Simulation summary

At the DD-RSH-CAM with spin-orbit coupling level, 3R beta-copper(I) thiocyanate shows a theoretical VBM–CBM gap of 4.7 eV. In experiments on CuSCN (R3m), the band gap is 3.6 eV (beta, hexagonal (rhombohedral), powder, UV-visible absorption).